Computed values

SevenNet-0 (machine-learned potential) gives rhombohedral MnBiO (#166) (remark: without LO-TO splitting) a highest-frequency Γ mode without LO–TO splitting of 327 cm^-1.
MS-B86bl gives monoclinic Al4N3As (#8) a N(E) within ~0.2 eV of EF of 0.049 states/eV per atom.
LDA predicts that CaCrO2 (P4/mmm) (remark: not the ground state) has a N(E) within ~0.2 eV of EF of 0.776 states/eV per atom, a ⟨vF⟩ of 2.184 10⁵ m/s and a largest local magnetic moment (spin contribution) of 2.409 Bohr magnetons.
rev-vdW-DF2 gives trigonal FePtF6 (#163) (moments aligned ferromagnetically) a net magnetization of 0.5 μB/atom.
r²SCAN gives orthorhombic Na3PTe4 (#31) a volume of 33 A^3/atom.
r²SCAN gives Ga3Al5PAs7 (R3m) (remark: doubtful) a me* of 0.12 m_0.
GFN1-xTB (tight binding) predicts that hexagonal BN (-3.6% [1-100] uniaxial strain, lateral dimensions fixed) (remark: doubtful) has a harmonic mean of the directional hole effective masses of 1.209 m_0.
LDA gives Au (Fm-3m) (+0.75% biaxial strain in the (111) plane) (remark: doubtful) an E_strain of 0.742 meV/atom.
GFN1-xTB (tight binding) predicts that Zr2NbReS8 (Imm2) (+1.5% uniaxial strain along [001], other dimensions held) has a calculated lowest direct band-gap energy E_dir of 0.255 eV.
HSE06 predicts that Ba2MnMoO6 (Fm-3m) (at 10 GPa) has a largest local magnetic moment (spin contribution) of 4.482 Bohr magnetons. Measurements on Ba2MnMoO6 (cubic rock-salt-ordered double perovskite, Fm-3m) at ambient pressure find an ordered moment of 4.04 μB (powder, for Mn, neutron diffraction).
HSE06 gives tetragonal W2CoPtNi2 (#99) (remark: doubtful) an enthalpy of formation of 0.1 eV/atom.
HSE12+SOC gives orthorhombic CaSnS3 (#63) a volume of 21 A^3/atom.